Formula & Symmetry & Case & Theory & Remark & Result & expt. \\
\hline
RbZnP & P6$_3$/mmc & - & HSE06 hybrid DFT & - & lattice constant a 4.113 Å; lattice constant c 10.89 Å; density 3.785 g/cm³; mean distance to the nearest neighbour 2.787 Å & - \\
Zn$_3$In$_2$O$_6$ & R3m & biaxially strained by +1.5% in the (0001) plane & r2SCAN meta-GGA & without LO-TO splitting & top optical phonon 667 cm⁻¹ & - \\
CsKAgSb & Ama2 & - & PET-OMAD-S (machine-learned potential) & - & volume 36.9 Å³ per atom & - \\
NbAgCo$_3$Ni & R3m & - & HSE06 hybrid DFT & doubtful: the cells may be in different spin or electronic states, so their differences needn't come from the stated change; without LO-TO splitting & top optical phonon 354 cm⁻¹ & - \\
Mg$_2$SnGeN$_4$ & Pc & - & PET-OMAD-S+D3(BJ) (machine-learned potential) & - & volume 12.6 Å³ per atom & - \\
ScNbO$_4$ (scandium niobate) & C2/m & biaxially strained by +1.6% in the (001) plane & HSE06 hybrid DFT & - & lattice constant a 13.06 Å; lattice constant b 3.952 Å; lattice constant c 6.778 Å; density 4.016 g/cm³; mean distance to the nearest neighbour 1.933 Å; shortest distance from Nb to its first shell of neighbours 1.790 Å & - \\
Ba$_2$LaNbO$_6$ & C2/m & +2% axial strain along [010] at fixed cross-section & r²SCAN+D3(BJ) & without LO-TO splitting & top optical phonon 755 cm⁻¹ & - \\
Sr$_2$CaIn$_2$As$_4$ & C2/m & - & r²SCAN+D3(BJ) & doubtful: the cell and its end members may not have kept one structure & energy of mixing from Sr3In2As4 and Ca3In2As4 in the C2/m structure -7.903 meV/atom & - \\
RbPtO$_6$Cl & P312 & - & HSE06 hybrid DFT & - & calculated band gap 3.28 eV & - \\
ZrTaPt & P4/nmm & - & GGA-PBEsol & without LO-TO splitting & top optical phonon 188 cm⁻¹ & - \\
Cs (cesium) & R$\bar{3}$m & - & r²SCAN+SOC & - & resistivity times mean free path, ρλ (in the basal plane) 31.52 10⁻¹⁶ Ω m²; resistivity times mean free path, ρλ (along c) 31.52 10⁻¹⁶ Ω m² & - \\
GeSiC$_2$ & P$\bar{4}$m2 & biaxially strained by +1.2% in the (001) plane & HSE06 hybrid DFT & - & calculated smallest direct gap 2.603 eV & - \\
MgAu$_2$Ga & P4/mmm & - & PET-OMat-S (machine-learned potential) & - & volume 17.6 Å³ per atom & MgAu2Ga (P63/mmc): volume 17.91 Å³/atom (297 K, diffraction) \\
PbGa$_2$Te$_4$ & Cccm & - & MS0 & - & volume 32.0 Å³ per atom & - \\
VAu$_3$Cu$_2$ & P4/mmm & - & HSE06 hybrid DFT & not the ground state; doubtful & calculated band gap 0.00 eV & - \\
SrCaBi$_4$O$_8$ & Cm & biaxially strained by -1.2% in the (100) plane & r²SCAN+D4 & - & calculated smallest direct gap 3.297 eV & - \\